Formula & Symmetry & Case & measured & Functional & Remark & Result \\
\hline
CsSrInI6 & P312 & - & - & HSE06 & - & computed minimum vertical band gap 2.860 eV \\
InNaS$_{2}$ & P$\bar{3}$m1 & - & InNaS2 (R-3m): volume = 20.76 Å³/atom (diffraction) & r2SCAN & - & average volume per atom 21 A^3/atom \\
NbNiPt$_{2}$ & C2/m & - & - & HSE06 & - & DOS near E$_{F}$ (about ±0.4 eV) 0.491 states/eV per atom; spin polarization around the Fermi energy 55.14 %; maximum site-projected spin moment 0.572 μB \\
GeSi$_{7}$ & Cm & - & - & PET-OMAD-S (machine-learned potential) & - & average volume per atom 20 A^3/atom \\
KCdP & P63/mmc & - & - & PET-OMAD-S (machine-learned potential) & without LO-TO splitting & top zone-centre optical mode 273 cm⁻¹ \\
Ag & Fm-3m & - & volume = 17.06 Å³/atom (diffraction) & PET-MAD-S 1.6 (machine-learned potential) & - & average volume per atom 17 A^3/atom \\
AgAsBa$_{2}$ & R$\bar{3}$m & - & - & r2SCAN & - & mass density 4.744 g/cm^3; ⟨d$_{NN}$⟩ 3.346 Å; lattice parameter a 4.817 Å; unit-cell edge length c 23.90 Å; average As-site bond length (6 nearest neighbors) 3.264 Å \\
GaMnSi & I4/mmm & (001) plane strained biaxially by -2% & - & PBEsol & without LO-TO splitting & top zone-centre optical mode 475 cm⁻¹ \\
bismuth dioxide & C2/c & - & - & r2SCAN & without LO-TO splitting & top zone-centre optical mode 656 cm⁻¹ \\
AuNi$_{3}$ & Pm$\bar{3}$m & - & - & HSE06 & - & DOS near E$_{F}$ (about ±0.2 eV) 0.577 states/eV per atom; spin polarization around the Fermi energy -73.59 %; maximum site-projected spin moment 0.883 μB \\
NbNiCo4 & F-43m & - & - & r2SCAN & - & formation energy from the elements 0.0 eV/atom \\
strontium orthosilicate & I4/mmm & at the lattice parameters of Ca$_{2}$SiO$_{4}$ & unstrained Sr2SiO4 (phase not stated): refractive index = 1.732 (at 589 nm, middle principal value) & PBEsol & - & lowest q = 0 optical phonon frequency ν$_{opt}$ (minus sign if imaginary) 172.4 cm⁻¹; average ε$_{∞}$ 3.882; mean long-wavelength refractive index 1.970; refractive index difference n$_{e}$ − n$_{o}$ 0.014 \\
B$_{6}$NbTa$_{2}$ & P6/mmm & - & - & WC & - & average volume per atom 9 A^3/atom \\
SiSn & P63mc & -1% biaxial strain in the (0001) plane & - & r2SCAN & without LO-TO splitting & top zone-centre optical mode 356 cm⁻¹ \\
HgSeSnTe & Cm & - & - & r2SCAN & - & average Sn-site bond length (4 nearest neighbors) 2.934 Å \\
Ba$_{3}$Lu$_{4}$O$_{9}$ & R32 & - & - & r2SCAN & without LO-TO splitting & top zone-centre optical mode 690 cm⁻¹ \\
LaNbO$_{6}$Sr$_{2}$ & Fm$\bar{3}$m & - & - & RS-DDH & - & computed minimum vertical band gap 5.182 eV \\
CuKSe & Cmcm & - & CuKSe (P63/mmc): volume = 24.06 Å³/atom (diffraction) & SevenNet-l3i5 (machine-learned potential) & - & average volume per atom 34 A^3/atom \\
dichlorodifluoromethane & Fdd2 & 6 GPa & - & LDA & doubtful: it relaxed to a cell whose proportions differ from the given one's by over 8% & average volume per atom 14 A^3/atom \\
SSbSe & Cm & - & - & HSE06+D3(BJ) & - & formation energy from the elements -0.3 eV/atom \\
KAl2NbO6 & C2/m & - & - & MACE-MPA-0 (machine-learned potential) & - & formation energy from the elements -2.7 eV/atom \\
magnesium tetraphosphide & P2$_{1}$/c & - & - & AM05 & - & formation energy from the elements -0.3 eV/atom \\
Ni2CuAl & Pmmm & - & - & PBEsol & without LO-TO splitting & top zone-centre optical mode 336 cm⁻¹ \\
AlLaSSe & Pm & +1.6% (001) biaxial strain, out-of-plane dimension fixed & - & r2SCAN & without LO-TO splitting & top zone-centre optical mode 320 cm⁻¹ \\